With rVV10, we obtain for C6H5N3OS (P21) (remark: without LO-TO splitting) a top optical phonon of 3128 cm-1.

Calculations on Sr3Ga2As4 (C2/m) with PET-OMAD-S (machine-learned potential) (remark: without LO-TO splitting) yield a top optical phonon of 248 cm-1.

Calculations on C10H8BF2N2 (P-1) with PET-MAD-S 1.6+D3(BJ) (machine-learned potential) (remark: without LO-TO splitting) yield a top optical phonon of 3182 cm-1.

With MACE-MPA-0 (machine-learned potential), we obtain for CGe8Si3 (P3m1) (remark: without LO-TO splitting) a top optical phonon of 585 cm-1.

Calculations on C2H2BClF3N (P-1) (at 1 GPa) with rVV10 (remark: without LO-TO splitting) yield a top optical phonon of 3076 cm-1.

Calculations on CdHg3S3Te (R3m) with PBEsol (remark: without LO-TO splitting) yield a top optical phonon of 256 cm-1.

Calculations on AgAuGa8 (C222) with MACE-MPA-0 (machine-learned potential) (remark: doubtful: it relaxed to a cell whose proportions differ from the given one's by over 8%; without LO-TO splitting) yield a top optical phonon of 160 cm-1.

Calculations on Ta11Mn (Cmmm) with MACE-MPA-0 (machine-learned potential) (remark: without LO-TO splitting) yield a top optical phonon of 186 cm-1.

With MACE-MPA-0 (machine-learned potential), we obtain for Sr3LaSe4 (Cmmm) (remark: without LO-TO splitting) a top optical phonon of 151 cm-1.

Calculations on Sc2FeGa4Sn2 (I4/mmm) with MACE-MPA-0 (machine-learned potential) (remark: without LO-TO splitting) yield a top optical phonon of 238 cm-1.

Calculations on LiTiZr2O6 (I4/m) with SevenNet-0 (machine-learned potential) (remark: without LO-TO splitting) yield a top optical phonon of 805 cm-1.

Calculations on Na2Ge4O9 (Pca21) with PBEsol (remark: without LO-TO splitting) yield a top optical phonon of 858 cm-1.

Calculations on Y2Co2CPb2 (C2/m) with PET-OMat-S (machine-learned potential) (remark: without LO-TO splitting) yield a top optical phonon of 906 cm-1.

Calculations on TiRu7 (Fm-3m) with PET-OMat-S (machine-learned potential) (remark: without LO-TO splitting) yield a top optical phonon of 218 cm-1.

Calculations on Mn3Pb (Pm-3m) with PBEsol (remark: not the ground state; without LO-TO splitting) yield a top optical phonon of 245 cm-1.

Calculations on UNi5 (F-43m) (+1% biaxial strain in the (001) plane) with PBEsol (remark: without LO-TO splitting) yield a top optical phonon of 408 cm-1.

With PBEsol, we obtain for HfMoNb (I4mm) (remark: without LO-TO splitting) a top optical phonon of 240 cm-1.

Calculations on K5AgO2Te (P4/mmm) with MACE-MPA-0 (machine-learned potential) (remark: without LO-TO splitting) yield a top optical phonon of 528 cm-1.

Calculations on HgPbMn2Te4 (C2/m) with PET-OMat-S (machine-learned potential) (remark: without LO-TO splitting) yield a top optical phonon of 179 cm-1.

Calculations on CsMg4N2As (P4/mmm) with PBEsol (remark: without LO-TO splitting) yield a top optical phonon of 479 cm-1.

With PBEsol, we obtain for Cu2Cd3Sn (Cmmm) (remark: without LO-TO splitting) a top optical phonon of 159 cm-1.

Experiment gives unstrained ZnS (F-43m) a highest zone-centre phonon of 277.5 cm⁻¹ (16 K, Raman scattering). Calculations on wurtzite ZnS (P63mc) (-3% biaxial strain in the (11-20) plane) with CHGNet 0.3.0 (machine-learned potential) (remark: without LO-TO splitting) yield a top optical phonon of 314 cm-1.

With PBEsol, we obtain for AuAg2InSn4 (P-3m1) (remark: without LO-TO splitting) a top optical phonon of 175 cm-1.

Calculations on BeCdSiO4 (I-4) with SevenNet-0+D3(BJ) (machine-learned potential) (remark: without LO-TO splitting) yield a top optical phonon of 892 cm-1.

Calculations on C6H8O2 (C2/c) (at 2 GPa) with r2SCAN+D3(BJ) (remark: without LO-TO splitting) yield a top optical phonon of 3218 cm-1.

Calculations on CaCu2Al (R-3m) with HSE06 (remark: without LO-TO splitting) yield a top optical phonon of 319 cm-1.

Calculations on TaTi3Si2 (Fmm2) with PET-OMat-S (machine-learned potential) (remark: without LO-TO splitting) yield a top optical phonon of 436 cm-1.

With MACE-MPA-0 (machine-learned potential), we obtain for CaTlO3 (Pm-3m) (remark: without LO-TO splitting) a top optical phonon of 632 cm-1.

Calculations on Pt10NiPd (P2/m) with PET-OMat-S (machine-learned potential) (remark: without LO-TO splitting) yield a top optical phonon of 195 cm-1.

Calculations on InAlSb2 (R3m) (+2% biaxial strain in (0001), no Poisson relaxation) with PBEsol (remark: without LO-TO splitting) yield a top optical phonon of 297 cm-1.

Calculations on SnHg2ZnTe4 (R3m) with PBEsol (remark: without LO-TO splitting) yield a top optical phonon of 170 cm-1.

With SevenNet-l3i5 (machine-learned potential), we obtain for Ta8Nb3 (C2/m) (remark: without LO-TO splitting) a top optical phonon of 174 cm-1.